r²SCAN run on TaMoN2 [P-6m2, #187] finished: mass density = 12.11 g/cm^3, mean NN distance = 2.203 Å, a-axis lattice constant = 2.907 Å, c = 5.710 Å, avg. NN distance at the Ta site (6 neighbors) = 2.202 Å
HSE run on La3Al15Zr5O37 [Cc, #9], in the La3Al15Ti5O37 lattice finished: mean NN distance = 1.840 Å, average distance from the Zr site to its first coordination shell = 2.067 Å
GGA-PBEsol run on TaMnIr6 [P4/mmm, #123], spiral magnetic structure, 120° turn angle finished: total magnetic moment per atom = 0.00 μ_B/atom
r2SCAN+rVV10 run on BP [P6_3/mmc, #194], -1.5% biaxial strain parallel to (0001) finished: atomic volume = 17.0 Å^3/atom; vs experiment: unstrained BP (F-43m): volume = 11.68 Å³/atom (diffraction)
r²SCAN run on PdNb2S6, free-standing 2D crystal finished: calculated Eg = 0.00 eV
PET-MAD-S 1.6 (machine-learned potential) run on BaAg2Pd [Cmcm, #63], -1.6% biaxial strain parallel to (100) finished: strain energy = 2.017 meV/atom, ⟨σ∥⟩ (tension positive) = -0.814 GPa
r²SCAN run on CoPSe [P2_13, #198], in the CoPS lattice finished: mean NN distance = 2.217 Å, avg. NN distance at the Se site (4 neighbors) = 2.288 Å
DD-RSH-CAM run on SrCaF4 [P4/mmm], -1% biaxial strain in the (001) plane finished: calculated Eg^dir = 13.20 eV
LAK run on Ta2W9Mo [P-3m1] finished: calculated Eg = 0.00 eV
GGA-PBEsol run on GaSbO4 [P2/c, #13] finished: median photon energy of the optical transitions = 8.502 eV
LDA run on L10 CoPt finished: electronic density of states near the Fermi level (within about 0.2 eV) = 1.133 states/eV per atom, ⟨vF⟩ = 3.978 10⁵ m/s, spin polarisation near the Fermi level = -50.53 %, maximum local spin moment = 1.706 μ_B, MAE (positive for easy axis) = 1.030 meV/atom, magneto-crystalline anisotropy energy (MAE) per volume (positive values favour an easy axis) = 13.13 MJ/m³; vs experiment: ordered moment = 1.7 μB (for Co, on a powder), magnetic anisotropy constant = 4.9 MJ/m³
PET-OMAD-S (machine-learned potential) run on post-perovskite MgGeO3, P = 8 GPa finished: atomic volume = 8.8 Å^3/atom; vs experiment: MgGeO3 (C2/c) at ambient pressure: volume = 10.88 Å³/atom (293 K, diffraction)
HISS run on YRh2GeP [I4mm] finished: calculated Eg = 0.00 eV
rSCAN run on NbSiSe [P4/nmm], -0.8% biaxial strain in the (001) plane finished: electronic density of states near the Fermi level (within about 0.2 eV) = 0.395 states/eV per atom
r2SCAN+D3(BJ) run on ZrSe2 [P63mc] finished: a-axis lattice constant = 3.790 Å, c = 12.50 Å, mass density = 5.322 g/cm^3, mean NN distance = 2.689 Å; vs experiment: ZrSe2 (hexagonal, P-3m1): density = 5.48 g/cm³
PET-OMAD-S (machine-learned potential) run on Ga2Al5As4Bi3 [R3m, #160] finished: atomic volume = 26.4 Å^3/atom
LDA run on Cs2SO3 [P-3m1, #164] finished: calculated Eg^dir = 4.234 eV
HSE run on PtAgCu2 [Pmm2] finished: electronic density of states near the Fermi level (within about 0.2 eV) = 0.248 states/eV per atom
r²SCAN run on Cs2SnPbSe6 [P1], -1% biaxial strain in the (001) plane finished: a-axis lattice constant = 7.208 Å, cell length b = 7.471 Å, c = 8.231 Å, mass density = 4.845 g/cm^3, mean NN distance = 2.774 Å, shortest Se–neighbor distance in the first coordination shell = 2.385 Å
GGA-PBEsol run on Hg3S2Te [Cm, #8] (remark: doubtful: it relaxed to a cell whose proportions differ from the given one's by over 8%) finished: atomic volume = 28.3 Å^3/atom
B3PW91 run on In2O3 [C2/m, #12] finished: calculated Eg = 2.27 eV; vs experiment: In2O3 (cubic, Ia-3): band gap = 2.8 eV
r²SCAN run on HfFeSi [P4/nmm] finished: bulk modulus B0 = 159 GPa
r²SCAN run on LuScCu2O2Se2 [P4mm], -4.5% uniaxial strain along [110], other dimensions held finished: effective mass of electrons = 1.07 m_e
MS-PBEl run on Pb2ZnSTe2 [I4/mmm], at 4.5 GPa finished: electronic density of states near the Fermi level (within about 0.2 eV) = 0.063 states/eV per atom